- K2PrI5 (Pnma): HSE06 hybrid DFT ion-clamped dielectric constant 3.85, optical index n 1.96, birefringence magnitude 0.055, below-bandgap Fresnel reflectance 0.106, electronic polarizability volume 36.6 Å³ per formula unit
- Ga2 S1 Se2 (Cc, No. 9): r2SCAN meta-GGA ion-clamped dielectric constant 6.21, ε_ionic 3.88, optical index n 2.49, birefringence magnitude 0.100, below-bandgap Fresnel reflectance 0.183, electronic polarizability volume 18.5 Å³ per formula unit
- perovskite LaInO3: r2SCAN meta-GGA ion-clamped dielectric constant 4.48, ε_ionic 20.1, optical index n 2.12, birefringence magnitude 0.034, below-bandgap Fresnel reflectance 0.128, electronic polarizability volume 9.03 Å³ per formula unit
- Al1 Ba2 Bi1 Se5 (Cmc2_1, No. 36): r²SCAN and r²SCAN+rVV10 ion-clamped dielectric constant 6.76, ε_ionic 12.8, optical index n 2.60, birefringence magnitude 0.253, below-bandgap Fresnel reflectance 0.198, electronic polarizability volume 41.9 Å³ per formula unit
- Ca1 F4 Sr1 (I4_1/amd, No. 141): HSE06 hybrid DFT ion-clamped dielectric constant 2.11, optical index n 1.45, birefringence magnitude 0.001, below-bandgap Fresnel reflectance 0.034, electronic polarizability volume 5.72 Å³ per formula unit
- C1 K2 O3 (P2_1/c, No. 14): HSE06 hybrid DFT ion-clamped dielectric constant 2.24, optical index n 1.50, birefringence magnitude 0.111, below-bandgap Fresnel reflectance 0.039, electronic polarizability volume 6.48 Å³ per formula unit; vs expt.: refractive index = 1.531 (monoclinic, at 589 nm)
- monoclinic double perovskite La2MgHfO6: r2SCAN meta-GGA ion-clamped dielectric constant 4.33, ε_ionic 22.2, optical index n 2.08, birefringence magnitude 0.042, below-bandgap Fresnel reflectance 0.123, electronic polarizability volume 16.5 Å³ per formula unit
- Co1 Cu2 F6 (C2/m, No. 12): r²SCAN+U and HSE06 ion-clamped dielectric constant 2.43, ε_ionic 5.51, optical index n 1.56, birefringence magnitude 0.111, below-bandgap Fresnel reflectance 0.048, electronic polarizability volume 8.38 Å³ per formula unit
- Sr2ZnMoO6 (Fm-3m): HSE06 hybrid DFT ion-clamped dielectric constant 4.44, optical index n 2.11, birefringence magnitude 0.000, below-bandgap Fresnel reflectance 0.127, electronic polarizability volume 15.9 Å³ per formula unit
- Ca1 O6 Ta2 (C2/m, No. 12): HSE06 hybrid DFT ion-clamped dielectric constant 3.53, optical index n 1.88, birefringence magnitude 0.169, below-bandgap Fresnel reflectance 0.093, electronic polarizability volume 13.5 Å³ per formula unit
- Cl4 Rb2 Zn1 (Pnma, No. 62): r²SCAN and r²SCAN+rVV10 ion-clamped dielectric constant 2.55, ε_ionic 5.81, optical index n 1.60, birefringence magnitude 0.022, below-bandgap Fresnel reflectance 0.053, electronic polarizability volume 16.7 Å³ per formula unit
- RbSbBrF3 (P-1): r2SCAN meta-GGA ion-clamped dielectric constant 2.84, ε_ionic 4.66, optical index n 1.69, birefringence magnitude 0.162, below-bandgap Fresnel reflectance 0.065, electronic polarizability volume 12.3 Å³ per formula unit
- Ba1 La1 Mg1 Nb1 O6 (F-43m, No. 216): r2SCAN meta-GGA (remark: has imaginary modes) ion-clamped dielectric constant 4.66, optical index n 2.16, birefringence magnitude 0.000, below-bandgap Fresnel reflectance 0.135, electronic polarizability volume 17.1 Å³ per formula unit, maximum polar LO phonon wavenumber 723 cm^-1
- Ba6 Co4 O15 Y2 (P2/c, No. 13): r²SCAN+U and PBEsol+U ion-clamped dielectric constant 5.16, ε_ionic 16.6, optical index n 2.27, birefringence magnitude 0.076, below-bandgap Fresnel reflectance 0.151, electronic polarizability volume 60.6 Å³ per formula unit
- Al2 Cs2 O7 Sb2 (P-3m1, No. 164): r2SCAN meta-GGA ion-clamped dielectric constant 3.05, ε_ionic 3.55, optical index n 1.75, birefringence magnitude 0.081, below-bandgap Fresnel reflectance 0.074, electronic polarizability volume 24.6 Å³ per formula unit
- BaSrLaBiO6 (P-1): r2SCAN meta-GGA ion-clamped dielectric constant 4.35, ε_ionic 17.5, optical index n 2.09, birefringence magnitude 0.021, below-bandgap Fresnel reflectance 0.124, electronic polarizability volume 20.8 Å³ per formula unit
- SrSiO3 (Pm-3m): HSE06 hybrid DFT ion-clamped dielectric constant 3.60, optical index n 1.90, birefringence magnitude 0.000, below-bandgap Fresnel reflectance 0.096, electronic polarizability volume 5.42 Å³ per formula unit; vs expt.: SrSiO3 (monoclinic): refractive index = 1.637 (at 589 nm, larger of two listed indices)
- Ag2 S5 Sr2 Zr1 (C2/m, No. 12): r2SCAN meta-GGA ion-clamped dielectric constant 7.13, optical index n 2.67, birefringence magnitude 0.321, below-bandgap Fresnel reflectance 0.207, electronic polarizability volume 36.1 Å³ per formula unit, maximum polar LO phonon wavenumber 346 cm^-1
- P4 Pd1 Si3 (I-42m, No. 121): HSE06 hybrid DFT ion-clamped dielectric constant 14.0, optical index n 3.74, birefringence magnitude 0.164, below-bandgap Fresnel reflectance 0.335, electronic polarizability volume 28.3 Å³ per formula unit
- In3 Sc1 Se6 Y2 (C2/m, No. 12): HSE06 hybrid DFT ion-clamped dielectric constant 8.72, optical index n 2.95, birefringence magnitude 0.256, below-bandgap Fresnel reflectance 0.244, electronic polarizability volume 55.7 Å³ per formula unit
- Ga1 O4 V1 (Cmcm, No. 63): HSE06 hybrid DFT ion-clamped dielectric constant 3.92, optical index n 1.98, birefringence magnitude 0.069, below-bandgap Fresnel reflectance 0.108, electronic polarizability volume 8.10 Å³ per formula unit
- Mg1 Mo1 O4 (Cmcm, No. 63): HSE06 hybrid DFT ion-clamped dielectric constant 3.13, optical index n 1.77, birefringence magnitude 0.030, below-bandgap Fresnel reflectance 0.077, electronic polarizability volume 7.79 Å³ per formula unit; vs expt.: Mg1 Mo1 O4 (C2/m): refractive index = 1.83 (powder, at 589 nm, middle principal value, grain immersion in white light)
- As12 Sn3 Sr14 (R3, No. 146): r²SCAN and r²SCAN+rVV10 ion-clamped dielectric constant 9.46, ε_ionic 10.4, optical index n 3.08, birefringence magnitude 0.038, below-bandgap Fresnel reflectance 0.259, electronic polarizability volume 150 Å³ per formula unit
- Nb4VO12 (P1): r²SCAN+U and HSE06 ion-clamped dielectric constant 4.96, ε_ionic 32.2, optical index n 2.23, birefringence magnitude 0.075, below-bandgap Fresnel reflectance 0.145, electronic polarizability volume 29.2 Å³ per formula unit